DFT results

Within HSE06+D3(BJ), C18H8N4O2 (C2/m) (at 1 GPa) is found to have a calculated energy gap of 2.73 eV.
Within DFT-HSE06, Pb4SnSe2Te3 (R-3m, no. 166) is found to have a calculated energy gap of 0.75 eV.
Within DFT-r2SCAN, Ga2SbPAs2 (P3m1, no. 156) (on the lattice of Ga2AlPAs2) is found to have a mean nearest-neighbor separation of 2.382 Å and a ⟨d⟩ from the Sb site to its 4 NNs of 2.621 Å.
Within DFT-PBEsol, Pt2AuAl (P4/mmm) is found to have a theoretical density of 16.94 g cm⁻³, a mean nearest-neighbor separation of 2.653 Å, a unit-cell parameter a of 2.868 Å, a length of lattice vector c of 7.318 Å and a ⟨d⟩ from the Pt site to its 12 NNs of 2.780 Å.
Within DFT-r2SCAN, CaCd3Se2Te2 (P3m1, no. 156) is found to have an electron effective mass of 0.16 m₀.
Within DFT-r2SCAN, In3IrO (R-3c, no. 167) is found to have a density of states N(E) averaged over approximately EF ± 0.2 eV of 0.258 states/eV per atom.
Within DFT-PBEsol, CaOF (C2/m, no. 12) (+3.6% biaxial strain in the (001) plane, other dimensions held) is found to have an average in-plane normal stress (+ tensile, − compressive) of 6.460 GPa.
Within DFT-HSE06, Cd4ZnHgSe5Te (Cm, no. 8) (-1.5% uniaxial strain along [001]) is found to have a calculated energy gap of 1.02 eV.
Within DFT-r2SCAN, CuCo5 (Cmmm, no. 65) is found to have a theoretical density of 9.062 g cm⁻³, a mean nearest-neighbor separation of 2.441 Å, a unit-cell parameter a of 3.610 Å, a b lattice parameter of 10.06 Å, a length of lattice vector c of 3.616 Å and a ⟨d⟩ from the Cu site to its 12 NNs of 2.506 Å.
Within DFT (LDA), LiLuCl4 (I4_1/a, no. 88) is found to have a calculated minimum direct energy gap of 4.569 eV.
Sc4C3 (I-43d) (-0.8% biaxial strain in the (110) plane) was studied in WC, where its calculated energy gap equals 0.26 eV.
CuGeNS (R3m, no. 160) was studied in PET-MAD-S 1.6 (machine-learned potential), where its minimum optical phonon frequency ω_min at the Γ point (imaginary modes negative) equals -101.0 cm-1.
Zr2TiBi (Cmcm, no. 63) (-2.25% uniaxial strain along [001]) was studied in PET-OMat-S (machine-learned potential) (remark: doubtful: it relaxed to a cell whose proportions differ from the given one's by over 8%), where its ΔE vs. the undeformed cell equals 1.276 meV/atom and its uniaxial stress σ (positive in tension) equals -0.795 GPa.
Within DFT-HSE06, CuAu-I-type PtMn (+0.75% uniaxial strain along [100]) is found to have a V/N of 15.3 Å³ per atom. As measured, unstrained PtMn (P4/mmm) has a volume of 14.66 Å³/atom (diffraction).
Ba6MgLi (I4/mmm, no. 139) was studied in DFT-r2SCAN, where its theoretical density equals 3.229 g cm⁻³, its mean nearest-neighbor separation equals 3.939 Å, its unit-cell parameter a equals 6.268 Å, its length of lattice vector c equals 22.39 Å and its ⟨d⟩ from the Li site to its 8 NNs equals 3.775 Å.
Within rSCAN, TaRu5CoAl5 (I-4m2) is found to have a density of states N(E) averaged over approximately EF ± 0.4 eV of 0.522 states/eV per atom.